Calculated properties

Crystal & Symmetry & System & Theory & Remark & Result & measured \\
\hline
hexagonal ZrHS & P6̄m2 & - & PBEsol with the coupling to phonons & - & electronic specific heat coefficient γ 11.47 mJ/(mol K²) & - \\
CaIn2N2 & P63/mmc & carriers: both & HSE06 hybrid DFT & - & smallest HSE06 direct gap between the first and second conduction bands near the band edge 1.34 eV; smallest HSE06 direct gap between the first and second conduction bands near the band edge (up to 5 eV) 1.34 eV; HSE06 hole effective mass along the lightest direction 0.17 m₀; largest principal hole effective mass (HSE06) 3.15 m₀; density of states effective mass of holes calculated with the HSE06 hybrid functional 2.06 m₀; assured HSE06 hole DOS effective mass 2.06 m₀ & - \\
dry ice (carbon dioxide) & - & - & r2SCAN meta-GGA & - & formation energy from the elements -1.4 eV atom⁻¹ & - \\
tetragonal NaMg₂PdPt₂ & P4/mmm & compare: mixture & RPBE & - & volume V from the Hammer–Hansen–Nørskov functional (RPBE) 17.51 Å3/atom; E_form (GGA-RPBE) -0.560 eV atom⁻¹ & - \\
orthorhombic LuS₃ & Cmcm & - & r2SCAN+rVV10 & - & magnetic moment per atom 0.0 μ_B/atom & - \\
tetragonal Y₂RhH₂ & I4/mmm & - & r2SCAN meta-GGA & - & minimum over directions of the r2SCAN phonon-limited resistivity ρ at room temperature 10.02 μΩ cm; resistivity anisotropy ρ_max/ρ_min (r2SCAN) 1.71; electrical resistivity due to phonon scattering at 77 K, calculated with Ziman's formula and the r2SCAN functional 1.91 μΩ cm; phonon-limited (1/ρ)(dρ/dT) at room temperature from r2SCAN 0.388 % per K; τ_Drude(300 K) 22.0 fs; Drude plasma frequency calculated with r2SCAN 4.37 eV & - \\
trigonal LiNi₄Sn₄Ge & P3m1 & - & phonons alone in r2SCAN, at 300 K & - & electron mean free path λ at room temperature (r2SCAN) 10.1 nm & - \\
trigonal PtCuInSn & P3m1 & - & phonons alone in PBEsol, at 300 K & - & electron mean free path λ (300 K) 10.3 nm & - \\
rhombohedral FeSbF₆ & R3̄ & - & r2SCAN+U & - & magnetic moment per atom 0.0 μ_B/atom & - \\
PbF2 & P-3m1 & - & r2SCAN+rVV10 & without LO-TO splitting & highest Γ-point phonon frequency 277 1/cm & PbF2 (Fm-3m): highest zone-centre phonon 257 cm⁻¹ (300 K, Raman scattering) \\
trigonal HfNb₂C₃ & P3̄m1 & wavelength: 633, thickness: 10 & GGA-PBEsol & - & smallest principal plasma frequency ħω_p 5.19 eV; median-to-maximum ratio of the plasma frequencies along the three principal axes 1; power reflection coefficient at 633 nm 39 %; plasmonic figure of merit −ε′/ε″ at 633 nm 0.00; color coordinate L* 64; colour coordinate a* 6 & - \\
monoclinic Y(OH)₂Br & P2₁/m & - & r2SCAN meta-GGA & - & electron effective mass 1.24 m₀ & - \\